When Y₂CrTe₄ (P2/m, monoclinic) is calculated with PBE, the volume is 31 Å³/atom.
When CsCu3S2 (P-3m1) is calculated with r²SCAN+rVV10, the density is 4.09 g/cm³, the energy above competing phases is 15 meV/atom and the cohesive energy is 3.81 eV/atom.
We ran r²SCAN on FePO₄ (Fddd, orthorhombic) and found that its volume is 23 Å³/atom. In the lab, FePO4 (P3121) shows a volume of 13.62 Å³/atom (173 K, diffraction).
When Bi₃O₃(OH)Cl₂ (P1, triclinic) is calculated with r²SCAN, the formation energy is -1.3 eV/atom.
When CsAlH₂ (Cmcm, orthorhombic) is calculated with HSE06, the volume is 24 Å³/atom.
When Hf₂OSe₃ (P2₁/m, monoclinic) is calculated with r²SCAN+rVV10, the volume is 23 Å³/atom.
We ran the RPA on the volume (on PBEsol's orbitals) on Mg₄CdZnN₄ (P4/mmm, tetragonal) and found that its volume by the RPA is 16.80 Å³ per atom.
We ran r²SCAN on TaON (R-3m, rhombohedral) and found that its magnetic moment is 0.0 μB/atom.